| crystal | space group | case | functional | remark | result | experimental value |
|---|---|---|---|---|---|---|
| AsCo | Pnma | - | DFT-PBEsol | - | volume 12.9 Å³ per atom | volume = 13.52 Å³/atom (diffraction) |
| CN$_2$VW$_2$ | Cm | -1.5% equibiaxial strain in (010) | DFT-PBE | - | density of states within about 0.2 eV of the Fermi level 0.325 states/eV per atom; energy relative to the unstrained cell 12.09 meV/atom; mean in-plane stress, positive in tension -13.61 GPa | - |
| BaS$_2$Sn | R-3m | - | PET-OMat-S (machine-learned potential) | - | volume 29.5 Å³ per atom | BaS2Sn (P21/c): volume = 28.57 Å³/atom (diffraction) |
| CoRh | Imma | - | DFT-PBE | - | energy of formation 0.08 eV per atom | - |
| CuRh$_3$TaW | R3m | constrained to the TaWCo$_3$Cu lattice | DFT-PBEsol | - | density of states within about 0.2 eV of the Fermi level 0.856 states/eV per atom | - |
| ordered Ge$_{0.125}$Si$_{0.875}$ | Pm | uniaxial strain ε = -1.2% along [001] | GFN1-xTB (tight binding) | without LO-TO splitting | top optical phonon 449 cm⁻¹ | - |
| Pb3HfZr2O9 | Cmmm | - | DFT-PBEsol | - | energy of formation -2.56 eV per atom | - |
| MgLu2TiO6 | P4/mmm | on the lattice of MgLa2TiO6 | SevenNet-l3i5 (machine-learned potential) | without LO-TO splitting | top optical phonon 733 cm⁻¹ | - |
| Na2Mn3Ge5O14 | P-1 | - | PBE+U | - | energy of formation -2.08 eV per atom | - |
| ordered KBeAs$_{0.5}$Sb$_{0.5}$ | P-6m2 | - | DFT-PBEsol | - | mean electron mass 0.45 electron masses | - |
| Na$_2$Tl | P6/mmm | - | DFT-PBEsol | - | resistivity times mean free path, ρλ (along c) 7.730 10⁻¹⁶ Ω m²; Poisson's ratio (Hill average) 0.310; longitudinal speed of sound in a polycrystal 2.263 km/s; transverse speed of sound in a polycrystal 1.187 km/s; elastic Debye temperature 130.8 K | - |
| AlRh | Pm-3m | constrained to the NiAl lattice | DFT (LDA) | without LO-TO splitting | top optical phonon 375 cm⁻¹ | - |
| Al$_2$In$_2$N$_5$Y | Cm | uniaxial strain ε = -1% along [010] | RPBE | - | hole mass (harmonic mean over directions) 1.377 m_e | - |
| Ge$_4$PbSe$_3$Te$_2$ | R3m | - | DFT (LDA) | - | volume 24.1 Å³ per atom | - |
| IrNiGeSi | Pmn21 | +1.5% shear strain between [010] and [001] | DFT-PBEsol | - | density of states within about 0.2 eV of the Fermi level 0.189 states/eV per atom; energy relative to the unstrained cell 1.314 meV/atom; shear stress 2.023 GPa | - |
| Y2Se2Te | I-4m2 | at 6 GPa | PET-MAD-S 1.6+D3(BJ) (machine-learned potential) | - | volume 30.3 Å³ per atom | - |